At the DD-r²SCANH level, IrSe₂ [Pnma] (on the r2SCAN structure) (remark: without spin–orbit coupling, which may invert its bands) shows a calculated bandgap energy of 0.49 eV. Experimentally, it has an optical gap of 1.0 eV (300 K, direct, approximate).
At the PBE+D3 level, full-Heusler Mn₂VGa shows a cell volume per atom of 11.9 Å³ per atom. When it is measured, the volume is 14.15 Å³/atom (diffraction).
According to HSE, TiS₃ [P2₁/m] has a cell length a of 5.004 angstrom, a unit-cell edge length b of 3.397 angstrom, a c lattice constant of 9.488 angstrom and a lattice parameter β of 96.64 °. Experimentally, it has a = 4.973, b = 3.405, c = 8.815 Å (powder XRD at room temperature, on the paper's own axes).
At the HSE level, L21 Ni₂TiGa shows a μ_spin(Ni) of 0.22 μ_B and a μ_spin(Ti) of 0.18 μ_B.
At the RPBE level, alpha-Na₂MoO₄ shows a high-frequency dielectric constant ε∞ of 2.76.
According to HSEsol, cubic GaMo₄S₈ has a calculated bandgap energy of 0.75 eV.
According to vdW-DF-cx, CaZn₂P₂ [P-3m1] has a calculated bandgap energy of 0.80 eV.
According to vdW-DF3-opt2, CsGeB₃O₇ [Pna2₁] has a cell volume per atom of 13.6 Å³ per atom. As measured, it has a volume of 13.69 Å³/atom (293 K, diffraction).
At the r²SCAN+rVV10 level, rock-salt EuSe shows an isotropic modulus of rigidity of 35.6 GPa, an aggregate Young's modulus of 86.2 GPa, a Poisson's ratio (polycrystalline average) of 0.210, an elastic tensor component C11 of 132 GPa, an elastic tensor component C12 of 8.3 GPa and an elastic tensor component C13 of 8.3 GPa. As measured, it has a C11 of 116 GPa (cubic, 77 K) and a C12 of 12 GPa (cubic, 77 K).
At the HSE level, GdPt [Pnma] shows a formation energy from the elements of -1.27 eV/atom. When it is measured, the formation enthalpy is -218.6 kJ/mol (powder, direct synthesis calorimetry).
According to BLYP, wurtzite-stannite Cu₂CdGeS₄ [Pmn2₁] has a calculated bandgap energy of 0.05 eV. In experiments on it, the band gap is 2.05 eV (orthorhombic wurtzite-like, quoted from earlier experiment).
At the GGA-PBE level, MoI₂ [Cmce] (remark: it relaxed far from the starting structure) shows a formation energy from the elements of -0.40 eV/atom. Measurements on it find a formation enthalpy of -105 kJ/mol.
At the SCAN level, AlB2-type CrB2 [P6/mmm] shows a formation energy from the elements of -0.32 eV/atom. When it is measured, the formation enthalpy is -31 kcal/mol (C32, hexagonal).
At the optB86b-vdW level, NbSe3 [P21/m] shows a magnetic moment per atom of 0.00 μB/atom.
At the B3LYP level, inverse spinel NiFe2O4 [Imma] shows a μ_spin(Ni) of 1.63 μ_B and a μ_spin(Fe) of 3.94 μ_B. Experiment gives NiFe2O4 (Fd-3m) an ordered moment of 2.22 μB (for Ni, octahedral site, neutron diffraction). Experiment gives NiFe2O4 (inverse spinel, Fd-3m) an ordered moment of 4.86 μB (for Fe, tetrahedral A site, neutron diffraction).
At the revPBE+D3 level, Rb3Nb2AsSe11 [Cc] shows a cell length a of 14.905 angstrom, a unit-cell edge length b of 13.031 angstrom, a c lattice constant of 9.896 angstrom and a lattice parameter β of 99.36 °.
According to GGA-PBEsol, Y₂C electride [R-3m] has a magnetic moment per atom of 0.12 μB/atom.
At the r²SCANh level, chalcopyrite ZnGeAs₂ (on the r2SCAN structure) shows a calculated bandgap energy of 1.08 eV. Measurements on it find a band gap of 1.15 eV.
According to vdW-DF2, tetragonal AgInSe₂ has a formation energy from the elements of -0.43 eV/atom. Experiment gives AgInSe2 (I-42d) a formation enthalpy of -241.8 kJ/mol.
At the revPBE level, HgIn2Se4 [I-4] shows a formation energy from the elements of -0.42 eV/atom.
According to vdW-DF2, diamond-cubic Ge has a cell volume per atom of 26.5 Å³ per atom. When Ge (Fd-3m) is measured, the volume is 22.63 Å³/atom (298 K, diffraction).
At the vdW-DF2 level, rock-salt RbF shows a cell volume per atom of 23.5 Å³ per atom. In the lab, it shows a volume of 22.43 Å³/atom (diffraction).
According to PBE+D3, RbC8 [Fddd] has a cell length a of 4.961 angstrom, a unit-cell edge length b of 8.593 angstrom and a c lattice constant of 22.456 angstrom. As measured, it has a = 4.926, b = 8.532, c = 22.471 Å (X-ray diffraction, on the paper's own axes).
According to vdW-DF2, RhSb3 [Im-3] has an isotropic modulus of rigidity of 41.2 GPa, an aggregate Young's modulus of 102 GPa, a Poisson's ratio (polycrystalline average) of 0.234, an elastic tensor component C11 of 129 GPa, an elastic tensor component C12 of 31.4 GPa and an elastic tensor component C13 of 31.4 GPa.
At the vdW-DF-cx level, Na₂CdGe₂S₆ [Cc] shows a formation energy from the elements of -0.71 eV/atom.
According to MS2, spinel ZnCo₂O₄ has a cell length a of 8.068 angstrom. As measured, it has a = 8.06 Å (spinel).
According to optB86b-vdW, pyrochlore KOs₂O₆ has a longitudinal sound speed cl of 6.06 km s⁻¹, a transverse speed of sound of 3.52 km s⁻¹ and a ΘD of 476 K. Experimentally, it has a Debye temperature of 280 K (β-pyrochlore).
According to revPBE, layered LiVO2 [R-3m] has a formation energy from the elements of -2.11 eV/atom.
According to vdW-DF-cx, AgAsSe₂ [R-3m] has a formation energy from the elements of -0.08 eV/atom. When AgAsSe2 (phase not stated) is measured, the formation enthalpy is -54.4 kJ/mol (298 K, EMF).
At the vdW-DF2 level, karrooite (MgTi2O5) [Cmcm] shows a cell volume per atom of 12.1 Å³ per atom. Experimentally, it has a volume of 11.37 Å³/atom (diffraction).
At the PET-OMat, Reuss's bound at 300 K, on a structure that the potential relaxed and DFT didn't level, beryl (Be₃Al₂Si₆O₁₈) shows a B0 of 166 GPa. In the lab, it shows a bulk modulus of 181 GPa (beryl, single crystal, 298 K, adiabatic).
At the HSE level, LiN₃ [C2/m] shows a calculated min. direct gap of 5.60 eV.